Computed values

At the PET-OMAD-S (machine-learned potential) level, GeSc$_{2}$S$_{4}$ (Cmme, #67) shows an enthalpy of formation of -1.42 eV/atom. According to DFT (PBEsol), RbAlSbH (P6$_{3}$mc, #186) has an enthalpy of formation of -0.33 eV/atom. According to HSE06 hybrid DFT, Li$_{2}$Se$_{2}$AsPS$_{2}$ (Pm, #6) (remark: doubtful: it includes the strain energy of another functional's geometry) has an enthalpy of formation of -0.61 eV/atom. According to HSE06 hybrid DFT, KAlSe$_{2}$ (I-42d, #122) has an enthalpy of formation of -1.25 eV/atom. At the r2SCAN meta-GGA level, W$_{2}$TiS$_{6}$ (P-6m2, #187) (remark: doubtful: it includes the strain energy of another functional's geometry) shows an enthalpy of formation of -1.05 eV/atom. According to PET-OMat-S (machine-learned potential), Cs$_{2}$InBr$_{4}$Cl (I4mm, #107) has an enthalpy of formation of -1.57 eV/atom. According to HSE06 hybrid DFT, Nb$_{4}$CN$_{3}$ (Cmmm, #65) (remark: doubtful: it includes the strain energy of another functional's geometry) has an enthalpy of formation of -1.03 eV/atom. At the DFT-LDA level, Ni$_{2}$Ag$_{2}$In$_{5}$Bi (P3m1, #156) shows an enthalpy of formation of 0.00 eV/atom. At the r²SCAN+D3(BJ) level, C$_{11}$H$_{24}$Cl$_{6}$Ga$_{2}$Te$_{2}$ (P-1, #2) shows an enthalpy of formation of -0.39 eV/atom. According to HSE06 hybrid DFT, Tl2HfCl4Br2 (C2/m) has an enthalpy of formation of -1.57 eV/atom. At the DFT (PBEsol) level, Ce2MnRuSi2 (P-4m2) shows an enthalpy of formation of -0.61 eV/atom. At the HSE06 hybrid DFT level, La2Ag2AlInGa4 (Pmm2, No. 25) shows an enthalpy of formation of -0.53 eV/atom. At the HSE06 hybrid DFT level, FrKGaAgCl$_{6}$ (F-43m, #216) shows an enthalpy of formation of -1.42 eV/atom. According to MACE-MPA-0 (machine-learned potential), YAgCuSn (F-43m, #216) has an enthalpy of formation of -0.35 eV/atom. At the DFT (PBEsol) level, CsYCdSe$_{3}$ (Cmcm, #63) shows an enthalpy of formation of -1.38 eV/atom. At the MACE-MPA-0 (machine-learned potential) level, La$_{4}$SnSbTe$_{2}$ (P2/m, #10) shows an enthalpy of formation of -1.37 eV/atom. At the vdW-DF-cx level, InLaPd2 (R-3m) (remark: doubtful: it includes the strain energy of another functional's geometry) shows an enthalpy of formation of -0.76 eV/atom. According to PET-OMat-S (machine-learned potential), Sr$_{3}$SiH$_{2}$ (Cmcm, #63) has an enthalpy of formation of -0.41 eV/atom. According to rSCAN, MgTiO$_{3}$ (R32, #155) (R32 ordering, 12% unlike pairs) (remark: doubtful: it includes the strain energy of another functional's geometry) has an enthalpy of formation of -3.10 eV/atom. In the lab, MgTiO3 (R-3) shows a formation enthalpy of -3.258 eV/atom (powder, 298 K, quoted from thermochemical tables). According to rev-vdW-DF2, ZrSn$_{2}$SSe$_{5}$ (P3m1, #156) has an enthalpy of formation of -0.73 eV/atom. According to BEEF-vdW, TiPtNiZn (I-4m2, #119) has an enthalpy of formation of -0.60 eV/atom. At the TPSS level, In$_{4}$SnC$_{2}$Se (P-6m2, #187) (remark: doubtful: it includes the strain energy of another functional's geometry) shows an enthalpy of formation of 0.49 eV/atom. According to rVV10, C$_{38}$H$_{52}$N$_{2}$Te$_{2}$ (P-1, #2) (remark: doubtful: the cell isn't fully relaxed) has an enthalpy of formation of -0.13 eV/atom. According to r²SCAN+D3(BJ), HfZr5N6 (P-62m) has an enthalpy of formation of -1.68 eV/atom. According to DFT (PBEsol), Sr2InBi5 (I4/mmm) (started as Fmmm) has an enthalpy of formation of -0.48 eV/atom. According to RPA@r²SCAN, RhPt$_{3}$ (P4/nmm, #129) (remark: doubtful: it includes the strain energy of another functional's geometry) has an enthalpy of formation of 0.01 eV/atom. At the r²SCAN+D3(BJ) level, C$_{14}$H$_{4}$I$_{6}$N$_{4}$ (P-1, #2) shows an enthalpy of formation of 0.12 eV/atom. At the SCAN+rVV10 level, Pb2SnSiP4 (I-4) shows an enthalpy of formation of 0.08 eV/atom. At the PET-MAD-S 1.6 (machine-learned potential) level, ZrSiC$_{2}$ (P-4m2, #115) shows an enthalpy of formation of -0.05 eV/atom. According to r2SCAN meta-GGA, Cd$_{2}$LuPt (Cmcm, #63) has an enthalpy of formation of -0.67 eV/atom. At the HSE06 hybrid DFT level, Pd$_{3}$CoPtNi$_{7}$ (Pmm2, #25) (remark: doubtful: it includes the strain energy of another functional's geometry) shows an enthalpy of formation of -0.20 eV/atom. At the HSE06 hybrid DFT level, Cd$_{2}$Zn$_{2}$STe$_{3}$ (R3m, #160) (remark: doubtful: it includes the strain energy of another functional's geometry) shows an enthalpy of formation of -0.56 eV/atom.